Simulation summary

* hexagonal Laves phase ZrOs₂, -2.4% biaxial strain in the (0001) plane: r²SCAN DOS near EF (about ±0.4 eV) 0.775 states/eV per atom, strain energy Es 31.08 meV/atom, mean biaxial stress (tension positive) -12.74 GPa
* Zr3Si3N8 (C2): r²SCAN (remark: doubtful) reciprocal of the direction-averaged inverse hole effective mass 1.548 m0
* Li2LuCl5 (I4/m), -1.5% uniaxial strain along [110]: MACE-MPA-0+D3(BJ) (machine-learned potential) strain energy Es 0.461 meV/atom, uniaxial stress (tension positive) -0.416 GPa
* CsCu₃S₂ (P3̄m1): r²SCAN V/N 27.3 Å³ per atom
* MnP-type nickel monosilicide (Pnma): GGA-PBEsol E_form -0.59 eV atom⁻¹; vs expt.: formation enthalpy = -0.447 eV/atom
* Li₄Mg₂SiSn (Cmm2): MACE-MPA-0 (machine-learned potential) wavenumber of the lowest-lying optical phonon at the Brillouin zone centre (negative if imaginary) 57.41 cm-1
* HfSi₂C₃ (P6₃mc): HSE03 calculated E_gap 1.53 eV
* PbCdS₂O₆ (Pm): GGA-PBEsol minimum first-shell coordination distance d_min of O 1.534 Å, maximum distance from O to its first-shell neighbors 1.553 Å